Computed values

1. chromium carbonyl (space group Pnma): PBEsol a 12.545 Å, length of lattice vector b 11.517 Å, c-axis length 6.687 Å; vs lab value: a = 11.474, b = 10.894, c = 6.189 Å (11 K, diffraction, on the paper's own axes)
2. vacancy-ordered layered perovskite caesium bismuth bromide, on the r2SCAN+rVV10 structure: B3LYP calculated smallest direct gap 3.56 eV; vs lab value: band gap = 2.5 eV
3. La4FeSb2S10 (space group Pbcm): HSEsol calculated VBM–CBM gap 1.92 eV; vs lab value: La4FeSb2S10 (phase not stated): optical gap = 1.0 eV
4. calcite-type manganous carbonate: r2SCAN+U, Reuss's bound, as under hydrostatic pressure bulk elastic modulus 105 GPa; vs lab value: bulk modulus = 107 GPa
5. strontianite (strontium carbonate) (space group Pnma): PBE average volume per atom 13.4 A^3/atom; vs lab value: volume = 12.76 Å³/atom (diffraction)
6. ZrPd (space group Cmcm): r2SCAN+D4 average volume per atom 18.9 A^3/atom
7. A15 triniobium aluminide: r2SCAN+D3 longitudinal acoustic velocity (vL) 5.47 km/s, transverse elastic wave velocity 2.22 km/s, Debye temperature TD 280 K; vs lab value: longitudinal speed of sound = 5.76 km/s (polycrystal, 300 K), Debye temperature = 290 K
8. farringtonite Mg3(PO4)2 (space group P21/c): r2SCAN0 a 5.059 Å, length of lattice vector b 8.157 Å, c-axis length 8.794 Å, lattice parameter β 120.87 degrees; vs lab value: a = 10.215, b = 4.739, c = 5.907 Å (chopinite (Mg-sarcopside), Mg3(PO4)2-II, 298 K, P21/a setting, powder XRD, on the paper's own axes)
9. IrSe2 (space group Pnma), on the r2SCAN structure: mTASK calculated smallest direct gap 0.83 eV
10. 6H-B phase of Ba3NiSb2O9, on the r2SCAN+D4 structure: PBEsol+U (remark: on the structure from r²SCAN+D4) optical permittivity ε_opt 4.77
11. Cs2Hg3I8 (space group Cm), on the r2SCAN+rVV10 structure: LC-ωPBE calculated VBM–CBM gap 7.30 eV
12. cadmium silicon diphosphide chalcopyrite: RPBE calculated VBM–CBM gap 1.55 eV; vs lab value: band gap = 2.2 eV
13. hexagonal Laves phase NbFe2: revPBE+D3 spin magnetic moment of Nb 0.11 Bohr magnetons, spin magnetic moment of Fe 1.22 Bohr magnetons
14. hexaindium heptasulfide (space group P2_1/m): optB88-vdW formation enthalpy -0.60 eV/atom
15. millerite (NiS) (space group R3m): r2SCAN+D4 average volume per atom 13.4 A^3/atom; vs lab value: volume = 13.96 Å³/atom (diffraction)
16. α-alane (aluminium hydride): B3LYP calculated smallest direct gap 3.41 eV; vs lab value: optical gap = 3.72 eV (powder, UV-vis diffuse reflectance absorption edge)